Computed values

Within HSEsol, CsAgTe (space group Cmcm) is found to have a computed direct band gap of 2.79 eV, a computed Eg (with SOC) of 2.40 eV, a theoretical density of 4.94 g cm⁻³ and an energy relative to the most stable decomposition products of 79 meV atom⁻¹.

Within r2SCAN, Th2N2H (space group P-3m1) is found to have a volume of 17 A^3/atom.

CoMnO₂ (space group R3̄m) was studied in r2SCAN, where its net magnetization equals 0.0 μB/atom.

Within r2SCAN, Hf₂NbN₃ (space group Cmcm) is found to have a net magnetization of 0.0 μB/atom.

A neutral C vacancy in NpZrC₂ (space group R3̄m) (C-rich) was studied in r2SCAN, where its E_form equals 1.2 eV.

a (331)-oriented Nb₃Ru surface (space group Fm3̄m) was studied in r2SCAN+rVV10, where its E_vac − EF equals 4.3 eV.

a (112)-oriented Hf₂Os₄AlSb surface (space group P4/mmm) was studied in r2SCAN, where its surface energy σ equals 2.4 J/m2.

When Co2Mn3O8 (Pmn21) is measured, the volume is 10.16 Å³/atom (diffraction). Within r2SCAN+U, Co₂Mn₃O₈ (space group P4₃32) is found to have a volume of 11 A^3/atom.

Within r2SCAN+U, CoPdO₂ delafossite is found to have a volume of 10 A^3/atom.

Within r2SCAN, a neutral O vacancy in orthorhombic SrSnO₃ (space group Pnma) is found to have a vacancy-induced change in total magnetic moment of 0.00 μB.

K2Ra2BaO4 (space group R-3m) was studied in r2SCAN, where its shear modulus μ equals 24 GPa and its E-modulus equals 61 GPa.

Within HSE06, fergusonite LuNbO4 (space group C2/c) is found to have a volume of 12 A^3/atom.

Within r2SCAN, a (103)-oriented RuAuAl₂ surface (space group P4/mmm) is found to have a surface energy σ of 1.6 J/m2.

ordered In₀.₈Al₀.₂N (space group I4̄) was studied in r2SCAN, where its theoretical density equals 6.42 g cm⁻³, its energy relative to the most stable decomposition products equals 32 meV atom⁻¹ and its cohesive energy (E_coh) equals 4.09 eV per atom.

Within r2SCAN, PbGd₈O₁₃ (space group P2₁/m) is found to have a heat of formation of -3.5 eV per atom.

Within r2SCAN, CrZr₃₁O₁₅N₃₃ (space group P1) is found to have a shear modulus μ of 96 GPa and an E-modulus of 250 GPa.

V5W3O20 (space group P1) was studied in r2SCAN+U (remark: the magnetic order is undecided), where its net magnetization equals 0.1 μB/atom.

Within r2SCAN, FeIr₂Be (space group Fm3̄m) is found to have a computed Eg of 0.0 eV.

A Cu interstitial defect in K₈Hg₂In₅VTe₁₆ (space group Cmm2) was studied in r2SCAN+rVV10, where its binding energy of an extra copper atom to the host lattice equals 0.53 eV, its relaxation volume of one Cu interstitial equals 12.9 Å³ and its net spin moment change of the simulation cell after inserting one copper atom equals 0.34 μB.

Hf2V3N5 (space group C2/m) was studied in r2SCAN, where its theoretical density equals 9.28 g cm⁻³, its energy relative to the most stable decomposition products equals 29 meV atom⁻¹ and its cohesive energy (E_coh) equals 6.63 eV per atom.

Within r2SCAN+rVV10, a H interstitial defect in GaAl₂As₃ (space group Cc) is found to have a binding energy of an extra hydrogen atom to the host lattice of -1.90 eV, a relaxation volume of one H interstitial of -0.4 Å³ and a net spin moment change of the simulation cell after inserting one hydrogen atom of 0.00 μB.

Mg2SnO4 (space group Pbam) was studied in r2SCAN, where its net magnetization equals 0.0 μB/atom.

schiavinatoite (NbBO₄) was studied in an optimally tuned hybrid with spin-orbit coupling, where its computed Eg equals 4.7 eV.

Within r2SCAN+D4, Bi2SCl4 (space group Ima2) is found to have a theoretical density of 4.70 g cm⁻³.

spinel Li₂MoO₄ was studied in r2SCAN+U+rVV10, where its net magnetization equals 0.0 μB/atom.

Sc₃ZrN₄ (space group Pm3̄m) was studied in r2SCAN, where its theoretical density equals 5.09 g cm⁻³, its energy relative to the most stable decomposition products equals -5 meV atom⁻¹, its cohesive energy (E_coh) equals 6.78 eV per atom and its total DOS at the Fermi energy equals 0.13 per eV per atom.

Within r2SCAN, Na3Ir4O12 (space group P1) is found to have a heat of formation of -1.1 eV per atom.

Within r2SCAN, a (101̄0)-oriented CsSc₄SnO₂Te₂ surface (space group P3̄m1) is found to have a surface energy σ of 0.2 J/m2.

Within r2SCAN+rVV10, CsMgSiTe₃ (space group P2₁/c) is found to have a theoretical density of 4.25 g cm⁻³, an energy relative to the most stable decomposition products of -11 meV atom⁻¹ and a cohesive energy (E_coh) of 3.30 eV per atom.

ScAl₂SiSe₄ (space group P3̄m1) was studied in HSE06, where its heat of formation equals -1.1 eV per atom.

MnAl₃₀GeO₄₈ (space group P1) was studied in r2SCAN, where its computed Eg equals 2.6 eV.

Within r2SCAN+rVV10, La5Ni2PtGa2Si3BrF (space group R3m) (remark: the magnetic order is undecided) is found to have a maximum local magnetic moment of 0.14 μB, an absolute spin polarisation at the Fermi level of 24 % and a ferromagnetic stabilization energy relative to the lowest competing magnetic order of 0.0 meV per magnetic atom.